DFT results

| Compound | Symmetry | Case | Method | Remark | Result | measured |
|---|---|---|---|---|---|---|
| hexagonal CaHgOS | P6₃mc, #186 | biaxial ε∥ = +1.6%, (0001) plane | r²SCAN | - | relative change in the (0001) interplanar spacing -1.446 % | - |
| trigonal ZnS | P3m1, #156 | biaxial ε∥ = +2.4%, (0001) plane | PBE | - | average volume per atom 21 Å³/atom | unstrained ZnS (10-layer polytype, P63mc): volume = 19.76 Å³/atom (diffraction) |
| wurtzite AlAs | - | - | PBEsol | without LO-TO splitting | highest phonon wavenumber at q = 0 (without LO–TO splitting) 357 1/cm | AlAs (zinc blende, F-43m): highest zone-centre phonon = 363 cm⁻¹ (Raman) |
| hexagonal InS | P6₃mc, #186 | - | PET-MAD-S 1.6 (machine-learned potential) | - | average volume per atom 27 Å³/atom | InS (Pnnm): volume = 23.29 Å³/atom (diffraction) |
| trigonal ordered ZnS₀.₅Se₀.₅ | P3m1, #156 | biaxial ε∥ = +0.8%, (0001) plane | PET-OMat-S (machine-learned potential) | - | average volume per atom 22 Å³/atom | - |
| Sc2AlN3 | C2/c | +1% biaxial strain in the (100) plane | PBEsol | - | E_strained − E_unstrained 2.975 meV per atom; average of the two in-plane principal stresses (tension taken as positive) 5.060 GPa | - |
| PtNi3Ge2Si2 | Pm | at 3 GPa | PBEsol | - | electronic DOS in a window of about ±0.2 eV centered on the Fermi energy 0.323 states/eV per atom | - |
| monoclinic LuAlO₃ | Cm, #8 | - | MACE-MPA-0+D3(BJ) (machine-learned potential) | - | formation enthalpy -3.5 eV/atom | - |
| rhombohedral In₂Ga₃NAs₄ | R3m, #160 | - | r²SCAN+rVV10 | - | average volume per atom 22 Å³/atom | - |
| tetragonal ZrTi₃CrN₅ | I4mm, #107 | - | RPBE | - | electronic DOS in a window of about ±0.2 eV centered on the Fermi energy 0.386 states/eV per atom; spin polarisation of the electronic states near the Fermi level -7.33 %; largest on-site spin moment 2.604 Bohr magnetons | - |
| monoclinic Hf₂NbTi₃C₆ | C2/m, #12 | biaxial ε∥ = -1.2%, (001) plane | r²SCAN | - | average volume per atom 11 Å³/atom | - |
| monoclinic CdSnSi₂O₇ | C2, #5 | biaxial ε∥ = +1.5%, (001) plane | PBEsol | - | hole effective mass (harmonic mean over directions) 2.086 m0 | - |